Computed values

Compound	Symmetry	System	Functional	Incompressibility [GPa]	experiment
Na	Im-3m	at 2 GPa	PET-OMAD-S (machine-learned potential)	15	Na (Im-3m) at ambient pressure: bulk modulus 6.8 GPa (isothermal)
rhombohedral YOF	-	-	DFT-PBEsol	144	-
hexagonal La2O2S	-	at 4 GPa	DFT-PBEsol	126	-
rock-salt RbCl	Fm-3m	-	DFT-PBE	14	bulk modulus 15.6 GPa (rocksalt, 293 K)
ordered Ba0.25Sr0.75	Fm-3m	-	PET-OMAD-S (machine-learned potential)	10	-
Ca2As	I4/mmm	-	PET-OMAD-S (machine-learned potential)	41	-
Sr2NI	R-3m	-	PET-OMAD-S (machine-learned potential)	44	-
rock-salt NbC	-	-	DFT-PBEsol	322	bulk modulus 311 GPa (NaCl type)
ordered Hf0.5Ti0.5N	P4/nmm	2 + 2 superlattice	DFT-PBEsol	276	-
rock-salt BaSe	Fm-3m	at 1.5 GPa	PET-OMAD-S (machine-learned potential)	43	BaSe (Fm-3m): bulk modulus 43 GPa (high-pressure x-ray diffraction)
TaMoN	P4/nmm	-	DFT-PBEsol	329	-
rock-salt RbF	Fm-3m	-	DFT-PBEsol	29	bulk modulus 26.2 GPa (NaCl structure, 298 K, adiabatic)
FeSi-type OsSi	P213	-	DFT-PBEsol	233	-
rock-salt NaH	-	-	DFT-PBEsol	24	bulk modulus 19.4 GPa (powder, high-pressure X-ray diffraction)
SiC	P-6m2	-	PET-OMAD-S (machine-learned potential)	192	SiC (zinc-blende (B3, 3C), F-43m): bulk modulus 221 GPa (powder, 300 K, in situ synchrotron XRD)
ordered Li2Se0.25S0.75	Pm-3m	-	PET-OMAD-S (machine-learned potential)	39	-
Ti2NbCN2	I4/mmm	-	DFT-PBEsol	304	-
PdCdF6	R-3	-	PET-OMAD-S (machine-learned potential)	28	-
ordered Sr0.75Ca0.25	Pm-3m	-	DFT-PBEsol	13	-
CaZn2P2	P-3m1	-	DFT-PBEsol	75	-
WSi	P-6m2	-	DFT-PBEsol	232	-
A15 Ta3Au	Pm-3n	-	PET-OMAD-S (machine-learned potential)	195	-
stishovite (SiO2)	-	-	DFT-PBEsol	294	bulk modulus 316 GPa (stishovite, adiabatic)
GaP	-	-	PET-OMAD-S (machine-learned potential)	79	bulk modulus 90 GPa (zincblende, 300 K)